Computed values

r2SCANh run on MoZnBa2O6 [#225] finished: mean atomic volume = 13.2 Å3/atom
r2SCAN run on Ni3MnH4 [#221] finished: mean atomic volume = 6.7 Å3/atom
r2SCAN+rVV10 run on LiTlS2 [I-42d] finished: mean atomic volume = 23.3 Å3/atom
r2SCAN run on V2Ru4SiAs [P4/mmm] finished: mean atomic volume = 13.2 Å3/atom
r2SCAN run on Fe3Mn3SiAs2 [#189] finished: mean atomic volume = 12.6 Å3/atom
r2SCAN+D3 run on LuLiO2 [#141] finished: mean atomic volume = 11.6 Å3/atom
r2SCAN run on Nb2Zr3Ge3B [#193] finished: mean atomic volume = 16.8 Å3/atom
HSE06+D3 run on Cd2BaI6 [#164] finished: mean atomic volume = 37.9 Å3/atom
r2SCAN run on Mn2TiSi [Fm-3m] finished: mean atomic volume = 11.9 Å3/atom
r2SCAN run on HfLi2N2 [#137] finished: mean atomic volume = 11.4 Å3/atom
r2SCAN+rVV10 run on Au2CuRb3S3 [#11] finished: mean atomic volume = 30.7 Å3/atom
r2SCAN run on K3PS4 [#217] finished: mean atomic volume = 27.6 Å3/atom [experimental value: K3PS4 (Pnma): volume = 26.93 Å³/atom (diffraction)]